AgNSn (P6₃mc)
functional: SevenNet-0 (machine-learned potential)
remark: without LO-TO splitting
highest zone-center phonon frequency: 507 cm⁻¹

CoFe₂Mn (P4/mmm)
functional: MACE-MPA-0 (machine-learned potential)
bulk modulus: 120 GPa

N₇TiZr₆ (R3̄m), +1.5% biaxial strain in the (0001) plane
functional: DFT-r2SCAN
density of states within about 0.4 eV of the Fermi level: 0.330 states/eV per atom

CrSn₂ (Fddd)
functional: DFT-r2SCAN
remark: not the ground state; doubtful
volume: 21.5 Å³ per atom
measured: volume = 19.68 Å³/atom (diffraction)

HfSSe, sheet, +0.8% uniaxial strain along a shortest lattice vector
functional: SCAN
calculated band gap: 1.02 eV

Cd₂MgN₂ (I4/mmm)
functional: MACE-MPA-0 (machine-learned potential)
bulk modulus: 96 GPa

Hg₄Sb (R3̄m), at 1.5 GPa
functional: PBE+D3(BJ)
density of states within about 0.2 eV of the Fermi level: 0.368 states/eV per atom

InN₄Sc₃ (P4/mmm)
functional: DFT-PBEsol
remark: without LO-TO splitting
highest zone-center phonon frequency: 614 cm⁻¹

TeMoSe6 (P4/mmm)
functional: PET-MAD-S 1.6 (machine-learned potential)
lowest optical phonon at the zone centre (negative if imaginary): -155.0 cm⁻¹

tungsten trioxide (P4/nmm), -3% biaxial strain in the (001) plane, other dimensions held
functional: DFT-r2SCAN
remark: without LO-TO splitting
highest zone-center phonon frequency: 1172 cm⁻¹

nickel disilicide (Fm3̄m), -2.4% uniaxial strain along [001]
functional: MACE-MPA-0 (machine-learned potential)
volume: 13.4 Å³ per atom
measured: unstrained NiSi2 (Fm-3m): volume = 13.17 Å³/atom (diffraction)

GaInP₂ (P3m1), -1.2% biaxial strain in the (0001) plane
functional: DFT-r2SCAN
volume: 22.5 Å³ per atom

rhombohedral germanium telluride, -0.8% biaxial strain in the (11-20) plane
functional: DFT-r2SCAN
volume: 27.3 Å³ per atom
measured: unstrained GeTe (Fm-3m): volume = 27.16 Å³/atom (diffraction)

Ge₂SbScTe₅ (P3m1), +2% biaxial strain in the (0001) plane
functional: DFT (LDA)
calculated band gap: 0.27 eV

AlO₈ScTa₂ (P2), +3% uniaxial strain along [001], other dimensions held
functional: DFT-PBEsol
hole mass (harmonic mean over directions): 2.027 m_e
energy relative to the unstrained cell: 9.855 meV/atom
uniaxial stress, positive in tension: 10.03 GPa

tantalum phosphide (P6̄m2)
functional: LDA (VWN)
density of states within about 0.2 eV of the Fermi level: 0.157 states/eV per atom
mean Fermi velocity: 3.639 10⁵ m/s

Al2SiO5 (Cmcm)
functional: DFT (LDA)
remark: doubtful: it includes the strain energy of another functional's geometry
formation energy: -3.21 eV per atom
measured: Al2SiO5 (sillimanite, Pnma): formation enthalpy = -2587.8 kJ/mol (298 K)

Ta3Nb3Ge2 (R32)
functional: DFT-PBE
remark: doubtful: it includes the strain energy of another functional's geometry
formation energy: -0.19 eV per atom

PbSiO4 (F-43m)
functional: SevenNet-0 (machine-learned potential)
bulk modulus: 57 GPa

NbO₈Ti₃ (C222), -0.5% biaxial strain in the (001) plane
functional: DFT-PBE
remark: doubtful
density of states within about 0.4 eV of the Fermi level: 0.346 states/eV per atom
spin polarisation near the Fermi level: 20.69 %

AlAsBiGa (I2₁2₁2₁)
functional: DFT-r2SCAN
density: 5.848 g/cm³
mean distance to the nearest neighbour: 2.542 Å
lattice constant a: 6.017 Å
lattice constant b: 6.023 Å
lattice constant c: 11.93 Å
mean distance from the Bi site to its 4 nearest neighbours: 2.726 Å

Mn5O8 (C2/m)
functional: DFT-PBEsol
remark: doubtful: this method may have relaxed the cell to another structure than the given one
largest spin moment on one atom: 3.919 μB
measured: ordered moment = 3.8 μB (for Mn, 9 K, neutron powder diffraction)

sodium chromite (C2/m), -3% biaxial strain in the (001) plane
functional: PBE+U
net magnetic moment: 0.00 μB per atom

In2Hf2O7 (C2/m), +1.5% shear strain between [010] and [100]
functional: PET-OMat-S (machine-learned potential)
energy relative to the unstrained cell: 0.364 meV/atom
shear stress: 0.512 GPa

1T-tin diselenide
functional: rev-vdW-DF2
remark: without LO-TO splitting
highest zone-center phonon frequency: 229 cm⁻¹

Co2PtNi2 (R-3m)
functional: PET-OMat-S (machine-learned potential)
volume: 12.1 Å³ per atom

HfS₆SnZr (P3m1), +2% biaxial strain in the (0001) plane, other dimensions held
functional: PBE+D3(BJ)
mean electron effective mass: 0.60 electron masses

As₃GaIn₄P₂ (R3m)
functional: DFT-PBEsol
volume: 26.0 Å³ per atom

BiSbTe₃ (P2₁/m), +1% biaxial strain in the (001) plane, other dimensions held
functional: MACE-MPA-0+D3(BJ) (machine-learned potential)
energy relative to the unstrained cell: 1.795 meV/atom
mean in-plane stress, positive in tension: 0.853 GPa

Li₂Mg₂O₅Sr₂ (P3̄m1)
functional: DFT-PBEsol
calculated smallest direct gap: 3.534 eV

Cs2AgSbI6 (P4/mmm), at 6 GPa
functional: PBE+D3(BJ)
calculated band gap: 0.00 eV

MoO₆Re (P4mm)
functional: SevenNet-0 (machine-learned potential)
shear modulus (Hill average): 76.51 GPa
Young's modulus (Hill average): 196.3 GPa
elastic constant C11: 281.1 GPa
elastic constant C12: 164.4 GPa
elastic constant C13: 88.72 GPa
elastic constant C33: 180.1 GPa